Computed values

formula  space group  system  experiment  theory  remark  result
Pb5S2SeTe2  C2/m  -  -  DFT-HSE06  doubtful  CBM effective mass 0.15 m_0
SrPd2P4  I4/mmm  -  -  DFT-HSE06  without LO-TO splitting  highest phonon wavenumber at q = 0 (without LO–TO splitting) 542 cm⁻¹
Sb3ScSe4Te2  Pm  -  -  PET-OMat-S+D3(BJ) (machine-learned potential)  -  atomic volume 27.7 A^3/atom
Ag3PS4  Pmn21  -  band gap 2.43 eV (powder, diffuse reflectance)  HISS  -  calculated VBM–CBM gap 2.82 eV
AuPd  I41/amd  -  -  DFT-PBEsol  -  mean magnitude of the group velocity on the Fermi surface 3.100 10⁵ m/s
rock-salt InSe  Fm-3m  biaxially strained by +0.75% in the (001) plane  -  DFT-PBEsol  -  average DOS within approximately ±0.2 eV of the Fermi level 0.486 states/eV per atom; mean magnitude of the group velocity on the Fermi surface 8.658 10⁵ m/s
AgCuAl2  R3m  -  -  optB86b-vdW  doubtful  mean magnitude of the group velocity on the Fermi surface 7.934 10⁵ m/s
O2Te  Fdd2  under 10 GPa  -  DFT-PBEsol  -  frequency of the lowest Γ-point optical mode (negative values denote imaginary frequencies) 142.5 cm⁻¹
BaVNiP2  I-4m2  -  -  optB88-vdW  doubtful: it includes the strain energy of another functional's geometry  formation energy from the elements -0.94 eV per atom
ordered In0.25Al0.75Sb  P3m1  biaxially strained by +3% in the (11-20) plane  -  DFT (LDA)  -  strain energy 17.96 meV per atom; mean in-plane normal stress in the tension-positive convention 3.139 GPa
S2Ti  P63mc  biaxially strained by +1.6% in the (0001) plane  -  r2SCAN+D3(BJ)  -  strain energy 5.399 meV per atom; mean in-plane normal stress in the tension-positive convention 2.735 GPa
Mo2SnTi  Ama2  -  -  HSE03  -  average DOS within approximately ±0.2 eV of the Fermi level 0.349 states/eV per atom
CsLiSO4  F-43m  -  -  DFT-PBEsol  doubtful  mh* (harmonic average over directions) 2.788 m_0
Ca2O3Zn  Cmc21  -  -  DFT-HSE06  -  calculated direct band gap 4.256 eV
Al6P3As2Sb  Pmm2  -  -  HSEsol  -  atomic volume 22.3 A^3/atom
AgCNS  Pnnm  biaxially strained by +0.75% in the (001) plane  unstrained AgCNS (C2/c): highest zone-centre phonon 2150 cm⁻¹ (powder, Raman)  DFT-r2SCAN  without LO-TO splitting  highest phonon wavenumber at q = 0 (without LO–TO splitting) 2178 cm⁻¹
MoGeO2  C2/m  -2% biaxial strain in the (010) plane  -  DFT-r2SCAN  -  average DOS within approximately ±0.2 eV of the Fermi level 0.328 states/eV per atom; mean magnitude of the group velocity on the Fermi surface 6.474 10⁵ m/s; mean in-plane normal stress in the tension-positive convention -7.212 GPa
SrCaPb2TeS3  Pm  -  -  GW (G₀W₀@r2SCAN)  -  calculated VBM–CBM gap 2.46 eV
ordered Hf0.25Zr0.75  Pmm2  -  -  DFT (LDA)  -  average DOS within approximately ±0.2 eV of the Fermi level 1.070 states/eV per atom
AgAu2In2Pd3  C222  -  -  DFT-HSE06  -  average DOS within approximately ±0.2 eV of the Fermi level 0.281 states/eV per atom
AlGeY  Cmcm  -  -  DFT-HSE06  -  formation energy from the elements -0.61 eV per atom
MgZrAu2  P63/mmc  -  -  vdW-DF  -  average DOS within approximately ±0.2 eV of the Fermi level 0.462 states/eV per atom
baddeleyite-type O2Ti  P21/c  under +1.5% shear between [100] and [010]  -  DFT-PBEsol  -  strain energy 0.883 meV per atom; shear stress component 1.975 GPa
BiInO4  P2/c  -  -  DFT-HSE06  -  calculated VBM–CBM gap 1.27 eV